CaCu2P2 [I4/mmm], on the lattice of CaPd2P2 / r²SCAN / lowest optical phonon frequency at Γ (imaginary shown as negative) -79.95 cm-1
Al3PAs2 [Imm2, #44], P = 6 GPa / GGA-PBE / lowest optical phonon frequency at Γ (imaginary shown as negative) 86.62 cm-1
InGa2As2Sb [P3m1, #156] / MACE-MPA-0 (machine-learned potential) / lowest optical phonon frequency at Γ (imaginary shown as negative) 41.54 cm-1
RhCo [P-6m2, #187], (10-10)-plane biaxial strain: +2.4%, cell clamped out of plane / GGA-PBEsol / lowest optical phonon frequency at Γ (imaginary shown as negative) 145.4 cm-1
NaLiTa2O6 [R32, #155] / MACE-MPA-0 (machine-learned potential) / lowest optical phonon frequency at Γ (imaginary shown as negative) -144.9 cm-1
Ga2SeS [P21/m, #11] / PBE+D3(BJ) / lowest optical phonon frequency at Γ (imaginary shown as negative) 55.99 cm-1
ThBi2 [P4/nmm, #129], P = 4 GPa / PET-OMat-S (machine-learned potential) / lowest optical phonon frequency at Γ (imaginary shown as negative) 40.97 cm-1
GaAl2N3 [P63mc, #186] / GGA-PBEsol / lowest optical phonon frequency at Γ (imaginary shown as negative) 88.25 cm-1 / direction-averaged optical dielectric constant 4.965 / mean long-wavelength refractive index 2.228 / birefringence Δn (n_e − n_o) 0.043; vs experiment: GaAl2N3 (alloy, P63mc): refractive index = 2.176 (film, in the basal plane, prism coupling at 632.8 nm)
BN (boron nitride) [P-6m2, #187] / DFT-LDA / lowest optical phonon frequency at Γ (imaginary shown as negative) 70.97 cm-1
ZrO2 (zirconia) [P42/nmc, #137], +1.5% isotropic strain within the (001) plane / GGA-PBE / lowest optical phonon frequency at Γ (imaginary shown as negative) 29.92 cm-1 / direction-averaged optical dielectric constant 5.519 / mean long-wavelength refractive index 2.349 / birefringence Δn (n_e − n_o) -0.194; vs experiment: ZrO2 (tetragonal, P42/nmc): refractive index = 2.05 (film, visible region, approximate); unstrained ZrO2 (baddeleyite, P21/c): size of the birefringence = 0.07 (single crystal, at 589 nm); unstrained ZrO2 (tetragonal, P42/nmc): electronic permittivity = 4.9 (average over directions)
LaAsO4 (lanthanum arsenate) [I41/amd, #141], P = 12 GPa / DFT-LDA / lowest optical phonon frequency at Γ (imaginary shown as negative) -92.31 cm-1 / direction-averaged optical dielectric constant 3.755 / mean long-wavelength refractive index 1.938 / birefringence Δn (n_e − n_o) 0.074
Ag2H6SeSO10 [P1, #1] / MACE-MPA-0 (machine-learned potential) / lowest optical phonon frequency at Γ (imaginary shown as negative) 34.21 cm-1
W4Mo [R-3m, #166], +2% isotropic strain within the (0001) plane / GGA-PBEsol / lowest optical phonon frequency at Γ (imaginary shown as negative) 158.1 cm-1
MgSnN2 (magnesium tin nitride) [I-42d, #122] / GGA-PBEsol / lowest optical phonon frequency at Γ (imaginary shown as negative) 161.9 cm-1
Fe3Si (triiron silicide) [Pm-3m, #221] / GGA-PBEsol / lowest optical phonon frequency at Γ (imaginary shown as negative) 212.3 cm-1
NiSi2 (nickel disilicide) [Fm-3m, #225], uniaxially strained by -2% along [110] / GFN1-xTB (tight binding) / lowest optical phonon frequency at Γ (imaginary shown as negative) 131.5 cm-1
YInN2 [P4/mmm, #123] / r²SCAN / lowest optical phonon frequency at Γ (imaginary shown as negative) 119.3 cm-1
NiVAsO6 [Cc, #9] / SevenNet-l3i5 (machine-learned potential) / lowest optical phonon frequency at Γ (imaginary shown as negative) 60.07 cm-1
YZnGaO4 [R3m, #160] / GGA-PBE / lowest optical phonon frequency at Γ (imaginary shown as negative) 94.59 cm-1
WC-type niobium nitride, +3% [1-100] uniaxial strain, lateral dimensions fixed / GGA-PBEsol / lowest optical phonon frequency at Γ (imaginary shown as negative) 499.1 cm-1
Bi2Te3 (bismuth telluride) [R-3m, #166], (0001)-plane biaxial strain: +2.4%, cell clamped out of plane / GFN1-xTB (tight binding) / lowest optical phonon frequency at Γ (imaginary shown as negative) 42.55 cm-1
Ga4Sb2AsP [P-42m] / PET-MAD-S 1.6 (machine-learned potential) / lowest optical phonon frequency at Γ (imaginary shown as negative) 65.70 cm-1
tetragonal strontium carbide, uniaxially strained by -3% along [110] / GGA-PBEsol / lowest optical phonon frequency at Γ (imaginary shown as negative) 182.0 cm-1
Sr4N2O [I4/mmm, #139] / MACE-MPA-0 (machine-learned potential) / lowest optical phonon frequency at Γ (imaginary shown as negative) -80.08 cm-1
Co2NiSi6 [P-3m1, #164], (0001)-plane biaxial strain: -3.6%, cell clamped out of plane / GFN1-xTB (tight binding) / lowest optical phonon frequency at Γ (imaginary shown as negative) 73.36 cm-1
Pb2SeTe [P3m1, #156] / GGA-PBE / lowest optical phonon frequency at Γ (imaginary shown as negative) 29.51 cm-1
TaSnS4 [P-6m2, #187] / optB88-vdW / lowest optical phonon frequency at Γ (imaginary shown as negative) -57.31 cm-1
K3Sb [P63/mmc], -1% biaxial strain in the (0001) plane / SevenNet-l3i5 (machine-learned potential) / lowest optical phonon frequency at Γ (imaginary shown as negative) 31.06 cm-1
CsRbGeI6 [F-43m, #216] / GGA-PBEsol / lowest optical phonon frequency at Γ (imaginary shown as negative) 19.01 cm-1
Ag3Zn [Pm-3m, #221] / GGA-PBEsol / lowest optical phonon frequency at Γ (imaginary shown as negative) 105.9 cm-1
AgNiCu2 [R-3m] / EAM (force field) / lowest optical phonon frequency at Γ (imaginary shown as negative) 52.40 cm-1
NiCuAl2 [P4/mmm, #123] / GGA-PBEsol / lowest optical phonon frequency at Γ (imaginary shown as negative) 153.1 cm-1